Calculated properties

According to PBEsol, TeSeO6 (Pnn2) has a calculated band gap Eg of 1.2 eV. According to r2SCANh, RbLaO2 (P6_3/mmc, No. 194) has a calculated band gap Eg of 4.8 eV. According to evGW@r2SCAN, CaSbO2Cl (P21/m) (+1% biaxial strain in the (001) plane) has a calculated band gap Eg of 5.7 eV. According to B1WC, K2BaMnBr6 (P-3m1) has a calculated band gap Eg of 4.0 eV. According to rev-vdW-DF2, CsKPdGe2 (P-6m2, No. 187) has a calculated band gap Eg of 0.3 eV. At the HSE06 level, La5ScIn2N2 (I4/mmm) shows a calculated band gap Eg of 0.0 eV. At the HSE06 level, LaMnFeSi2 (I-4m2, No. 119) shows a calculated band gap Eg of 0.0 eV. According to HSE12, Ba3In2O6 (I4/mmm, No. 139) has a calculated band gap Eg of 2.5 eV. In experiments on it, the band gap is 2.8 eV (tetragonal, powder). At the r2SCAN+D3(BJ) level, HfVSe3Te (P3m1) shows a calculated band gap Eg of 0.0 eV. At the LDA level, NaTlSe3 (Cm, No. 8) shows a calculated band gap Eg of 0.4 eV. According to LDA, TiOs (R-3m) has a calculated band gap Eg of 0.0 eV. In experiments on TiOs (B2, Pm-3m), the band gap is 0 eV (a metal, no gap). According to HSE06, BaSnS3 (C2/m, No. 12) has a calculated band gap Eg of 1.6 eV.